{"formula": "EuZnF4", "sg": "I4_1/a", "xc": "r2SCAN", "E_f [eV per atom]": -3.33}
{"formula": "CaFeRh2B2", "sg": "Cmmm", "xc": "PBE", "E_f [eV per atom]": -0.47}
{"formula": "CoBO3", "sg": "R-3c", "xc": "r2SCAN", "magnetic moment per atom [μB per atom]": 0.00}
{"formula": "Mn4Ir6P", "sg": "I4/mmm", "xc": "r2SCAN", "site magnetic moment (max.) [Bohr magnetons]": 3.53, "magnetisation μ_0M [T]": 0.00, "magnitude of the spin polarisation P at the Fermi energy [%]": 0.0, "energy by which FM order is favored over the best competing order [meV per magnetic atom]": -278.2}
{"formula": "matlockite-type BiOBr", "experiment": "volume 20.64 Å³/atom (diffraction)", "xc": "r2SCAN+D4", "volume per atom [Å3/atom]": 21.2}
{"formula": "CsSiIO6", "sg": "P312", "xc": "r2SCAN+rVV10", "magnetic moment per atom [μB per atom]": 0.00}
{"formula": "BaCu2O4", "sg": "Cmmm", "xc": "r2SCAN", "magnetic moment per atom [μB per atom]": 0.00}
{"formula": "ZnCoSnSe4", "sg": "I-42m", "xc": "r2SCAN", "maximum altermagnetic spin splitting [eV]": 0.38, "mean altermagnetic spin-splitting energy ⟨ΔE⟩ [eV]": 0.090, "energy gain of the most stable altermagnetic configuration over the lowest non-altermagnetic one [meV per magnetic atom]": 0.0}